Simulation summary

## Pb2SSe (R-3m)
HSE06 results
computed Eg (direct): 0.898 eV
experimental value: PbS0.5Se0.5 (alloy, Fm-3m): band gap = 0.33 eV (300 K)

## fluorite-type CoSi2(111), t_film = 9.2 Å
AM05 results
remark: doubtful: it includes the strain energy of another functional's geometry
surface energy per unit area: 1.8 J m⁻²

## C2NNbTaV (Pm, monoclinic)
PBE results
mean density of states in a window of roughly ±0.4 eV centred on EF: 0.484 states/eV per atom

## HfO4Zr (Cmmm, orthorhombic)
PBEsol results
lattice parameter a: 6.834 Å
cell length b: 6.821 Å
c-axis lattice parameter: 3.219 Å
ρ_calc: 7.385 g/cm3
avg. NN distance rNN: 2.079 Å
average distance from Zr to its 6 nearest neighbors: 2.094 Å

## AuCuNi4Sn2 (R-3m, rhombohedral), neutral Ni-on-Sn antisite defect (NiSn), 32 atoms per supercell
r2SCAN+rVV10 results
mean density of states in a window of roughly ±0.4 eV centred on EF: 0.641 states/eV per atom

## AlF6Ga (P4/mmm, tetragonal)
PBEsol results
E_mix (ref. AlF3 and GaF3, both Pm-3m): 11.33 meV per atom

## AlN (F-43m)
r2SCAN results
V/N: 10 Å³/atom
experimental value: AlN (P63mc): volume = 10.43 Å³/atom (diffraction)

## AlB2-type CaGa2(11-20), t_film = 10.8 Å
PBEsol results
WF: 4.0 eV